Calculated properties

fluorite-type In2Pt by DFT (PBEsol) => volume 21 Å³ per atom [lab value: volume = 21.37 Å³/atom (diffraction)]
HfSSe (space group R3m, rhombohedral) by PET-MAD-S 1.6 (machine-learned potential) => volume 24 Å³ per atom
β-mercurous molybdate (space group P21/c, monoclinic), under uniaxial strain of +0.8% in the [001] direction by rev-vdW-DF2 => volume 18 Å³ per atom
rocksalt silver(I) bromide (space group Fm-3m, cubic) by DFT (PBE) => total (electronic + ionic) dielectric constant 17 [lab value: static permittivity = 13.1 (at 2 MHz)]
Hf4Se7Te (space group Cm, monoclinic) by LAK => harmonic average of the effective mass of holes over crystal directions 0.262 m_0
Fe5Ti3 (space group Im-3m, cubic), (001) biaxial strain, ε = -2% by SevenNet-0 (machine-learned potential) => volume 12 Å³ per atom
Ge3S2Se2Sn (space group Pm, monoclinic) by DFT-LDA (remark: doubtful: it includes the strain energy of another functional's geometry) => enthalpy of formation -0.3 eV atom⁻¹
BaPbS2 (space group R-3m) by GW (G0W0 from PBE) => theoretical minimum direct band gap 2.476 eV
BaHfO6SnSr (space group P42/mmc, tetragonal) by DFT (PBEsol) => theoretical energy gap 3.4 eV
C2PbSi (space group P3m1, trigonal), keeping the SnSiC2 lattice by DFT (PBE) => theoretical energy gap 0.6 eV
hexagonal gallium(III) nitride by DFT (PBE) => volume 12 Å³ per atom [lab value: volume = 11.52 Å³/atom (diffraction)]
CdMg2O4Zn (space group P4/mmm, tetragonal), under uniaxial strain of +2% in the [110] direction by DFT (PBE) => E_strain 2.526 meV per atom, uniaxial stress (tension positive) 3.759 GPa